Simulation summary

## GaPdY$_{2}$ (Fm$\bar{3}$m)
MACE-MPA-0 (machine-learned potential) results
polycrystalline longitudinal elastic wave velocity v$_{l}$: 4.202 km s⁻¹
shear sound speed (polycrystalline): 2.142 km s⁻¹
Debye temperature from elastic wave velocities: 252.6 K

## TiMnF$_{6}$ (Fm$\bar{3}$m)
MACE-MPA-0 (machine-learned potential) results
polycrystalline longitudinal elastic wave velocity v$_{l}$: 6.709 km s⁻¹
shear sound speed (polycrystalline): 3.099 km s⁻¹
Debye temperature from elastic wave velocities: 409.7 K

## Pt$_{2}$Nb$_{2}$S$_{6}$TeSe (Cm)
rVV10 results
polycrystalline longitudinal elastic wave velocity v$_{l}$: 3.590 km s⁻¹
shear sound speed (polycrystalline): 2.034 km s⁻¹
Debye temperature from elastic wave velocities: 243.7 K

## Co$_{6}$Ti$_{2}$B (Fm$\bar{3}$m)
PET-OMat-S (machine-learned potential) results
polycrystalline longitudinal elastic wave velocity v$_{l}$: 6.585 km s⁻¹
shear sound speed (polycrystalline): 3.580 km s⁻¹
Debye temperature from elastic wave velocities: 535.6 K

## Al$_{6}$Pt$_{2}$W$_{3}$Nb (R3m)
DFT (PBEsol) results
polycrystalline longitudinal elastic wave velocity v$_{l}$: 5.726 km s⁻¹
shear sound speed (polycrystalline): 3.331 km s⁻¹
Debye temperature from elastic wave velocities: 448.7 K

## RuCaBa$_{2}$O$_{6}$ (Fm$\bar{3}$m)
SevenNet-0 (machine-learned potential) results
remark: not the ground state
polycrystalline longitudinal elastic wave velocity v$_{l}$: 5.426 km s⁻¹
shear sound speed (polycrystalline): 2.941 km s⁻¹
Debye temperature from elastic wave velocities: 395.7 K

## MnSb2 (Pa-3)
SevenNet-0 (machine-learned potential) results
polycrystalline longitudinal elastic wave velocity v$_{l}$: 3.410 km s⁻¹
shear sound speed (polycrystalline): 1.845 km s⁻¹
Debye temperature from elastic wave velocities: 220.9 K

## L10 FeNi (P4/mmm)
r2SCAN meta-GGA results
polycrystalline longitudinal elastic wave velocity v$_{l}$: 5.949 km s⁻¹
shear sound speed (polycrystalline): 3.081 km s⁻¹
Debye temperature from elastic wave velocities: 459.4 K
experiment: FeNi (alloy, Fm-3m): Debye temperature 419 K (from elastic constants, from low-temperature single-crystal elastic constants)

## AlCoFe$_{2}$ (F$\bar{4}$3m)
PET-OMat-S (machine-learned potential) results
polycrystalline longitudinal elastic wave velocity v$_{l}$: 6.553 km s⁻¹
shear sound speed (polycrystalline): 3.562 km s⁻¹
Debye temperature from elastic wave velocities: 524.8 K

## Li$_{2}$B$_{2}$Se$_{3}$S (C2)
DFT (PBEsol) results
polycrystalline longitudinal elastic wave velocity v$_{l}$: 5.154 km s⁻¹
shear sound speed (polycrystalline): 2.816 km s⁻¹
Debye temperature from elastic wave velocities: 366.3 K

## Ag$_{2}$CoNb$_{4}$ (Cmmm)
DFT (PBEsol) results
polycrystalline longitudinal elastic wave velocity v$_{l}$: 5.671 km s⁻¹
shear sound speed (polycrystalline): 3.004 km s⁻¹
Debye temperature from elastic wave velocities: 395.3 K

## Sn$_{2}$SiGeN$_{4}$ (Cm)
DFT (PBEsol) results
polycrystalline longitudinal elastic wave velocity v$_{l}$: 6.209 km s⁻¹
shear sound speed (polycrystalline): 3.739 km s⁻¹
Debye temperature from elastic wave velocities: 521.5 K

## Zr4TaNbSi4 (P4/m)
DFT (PBEsol) results
polycrystalline longitudinal elastic wave velocity v$_{l}$: 6.616 km s⁻¹
shear sound speed (polycrystalline): 3.955 km s⁻¹
Debye temperature from elastic wave velocities: 503.9 K

## Al$_{3}$BAs$_{3}$P (Cm)
PET-MAD-S 1.6 (machine-learned potential) results
polycrystalline longitudinal elastic wave velocity v$_{l}$: 6.499 km s⁻¹
shear sound speed (polycrystalline): 3.870 km s⁻¹
Debye temperature from elastic wave velocities: 471.3 K

## Ca3Ir4Sn4 (I-43m)
SevenNet-l3i5 (machine-learned potential) results
polycrystalline longitudinal elastic wave velocity v$_{l}$: 3.616 km s⁻¹
shear sound speed (polycrystalline): 1.215 km s⁻¹
Debye temperature from elastic wave velocities: 142.6 K

## IrBaCsH$_{6}$ (F$\bar{4}$3m)
MACE-MPA-0 (machine-learned potential) results
polycrystalline longitudinal elastic wave velocity v$_{l}$: 3.138 km s⁻¹
shear sound speed (polycrystalline): 1.317 km s⁻¹
Debye temperature from elastic wave velocities: 173.8 K

## half-Heusler TiIrAs (F-43m)
HSE06 hybrid DFT results
polycrystalline longitudinal elastic wave velocity v$_{l}$: 5.359 km s⁻¹
shear sound speed (polycrystalline): 2.708 km s⁻¹
Debye temperature from elastic wave velocities: 352.3 K

## Ga$_{4}$IrFeY$_{2}$ (Amm2)
DFT (PBEsol) results
remark: not the ground state
polycrystalline longitudinal elastic wave velocity v$_{l}$: 4.432 km s⁻¹
shear sound speed (polycrystalline): 2.269 km s⁻¹
Debye temperature from elastic wave velocities: 291.8 K

## Si$_{4}$CSnGe$_{2}$ (Cm)
r2SCAN meta-GGA results
polycrystalline longitudinal elastic wave velocity v$_{l}$: 6.213 km s⁻¹
shear sound speed (polycrystalline): 3.608 km s⁻¹
Debye temperature from elastic wave velocities: 442.5 K

## SnCoRuMn (F$\bar{4}$3m)
MACE-MPA-0 (machine-learned potential) results
polycrystalline longitudinal elastic wave velocity v$_{l}$: 5.374 km s⁻¹
shear sound speed (polycrystalline): 2.756 km s⁻¹
Debye temperature from elastic wave velocities: 376.8 K

## In$_{2}$Ir (Fm$\bar{3}$m)
PET-MAD-S 1.6 (machine-learned potential) results
polycrystalline longitudinal elastic wave velocity v$_{l}$: 3.784 km s⁻¹
shear sound speed (polycrystalline): 1.632 km s⁻¹
Debye temperature from elastic wave velocities: 197.2 K

## Rb$_{3}$TeF (Pm$\bar{3}$m)
DFT (PBEsol) results
polycrystalline longitudinal elastic wave velocity v$_{l}$: 3.027 km s⁻¹
shear sound speed (polycrystalline): 1.772 km s⁻¹
Debye temperature from elastic wave velocities: 182.8 K

## Pt6Ni5Si (Cmmm)
DFT (PBEsol) results
polycrystalline longitudinal elastic wave velocity v$_{l}$: 4.799 km s⁻¹
shear sound speed (polycrystalline): 2.363 km s⁻¹
Debye temperature from elastic wave velocities: 336.9 K

## inverse perovskite PbBa$_{3}$O
DFT (PBEsol) results
polycrystalline longitudinal elastic wave velocity v$_{l}$: 3.358 km s⁻¹
shear sound speed (polycrystalline): 2.004 km s⁻¹
Debye temperature from elastic wave velocities: 208.6 K